Calculated properties

According to HSE06, a neutral Al interstitial in InAl3N4 (Amm2) (32-atom cell) has a calculated largest spacing between adjacent energy levels near the Fermi level of 1.875 eV and a calculated ε(lowest unoccupied) − ε(highest occupied) of 0.000 eV.

At the HSE06 level, Li substituting for K in KV3O8 (P21/m) (1 in 4) shows a calculated largest spacing between adjacent energy levels near the Fermi level of 3.517 eV and a calculated ε(lowest unoccupied) − ε(highest occupied) of 3.517 eV. In the lab, undoped KV3O8 (P21/m) shows a band gap of 1.91 eV (powder, diffuse reflectance).

At the PBEsol level, a neutral vacancy on the sulfur sublattice (site 2 of 2) in Sn3PS4F3 (R3) (33-atom cell) shows a calculated largest spacing between adjacent energy levels near the Fermi level of 1.989 eV and a calculated ε(lowest unoccupied) − ε(highest occupied) of 1.989 eV.

According to r2SCAN+SOC, a potassium atom occupying a rubidium lattice site in RbCu2VS4 (Ama2) (1 in 4) has a calculated largest spacing between adjacent energy levels near the Fermi level of 1.265 eV and a calculated ε(lowest unoccupied) − ε(highest occupied) of 1.265 eV. In experiments on undoped RbCu2VS4 (Ama2), the band gap is 1.45 eV (optical measurement).

At the HISS level, ordered Sc0.75Al0.25N (P2/m) shows a calculated largest spacing between adjacent energy levels near the Fermi level of 1.861 eV and a calculated ε(lowest unoccupied) − ε(highest occupied) of 1.861 eV.

At the r2SCAN+D3(BJ) level, CaY2ZrO6 (R3) shows a calculated largest spacing between adjacent energy levels near the Fermi level of 5.197 eV and a calculated ε(lowest unoccupied) − ε(highest occupied) of 5.197 eV.

At the HSE06 level, Ba substituting for Ca in CaF2 (Fm-3m) (6.25% Ba) shows a calculated largest spacing between adjacent energy levels near the Fermi level of 9.244 eV and a calculated ε(lowest unoccupied) − ε(highest occupied) of 9.244 eV. Experiment gives undoped CaF2 (Fm-3m) a band gap of 11.6 eV.

At the HSE06 level, Bi substituting for Ga (3-fold site) in FeGa3 (P42/mnm) (1 in 24) shows a calculated largest spacing between adjacent energy levels near the Fermi level of 0.572 eV and a calculated ε(lowest unoccupied) − ε(highest occupied) of 0.572 eV.